DFT results

crystal	symmetry	functional	result	lab value
CaB2O4	Pbcn	DFT (r2SCAN)	mass density 2.72 g cm⁻³; energy relative to competing phases 17 meV per atom; energy of cohesion 6.58 eV per atom	density = 2.7 g/cm³ (orthorhombic)
M-YNbO₄	-	DFT (r2SCAN)	average volume per atom 12.3 Å³ per atom	volume = 12.22 Å³/atom (diffraction)
Zr₃SiO₈	I-42m	r2SCANh	magnetization M 0.00 μB per atom	-
Cl	Cmce	G₀W₀@r2SCAN	onset of fast impact ionization (II) by conduction electrons in one-shot GW 12.8 eV; calculated G₀W₀ QP energy gap taken as input to the ionization rates 6.79 eV; G0W0 onset energy for rapid impact ionization by hot holes 12.6 eV; G0W0 electron lifetime at 15 eV above the CBM 3.01 fs	-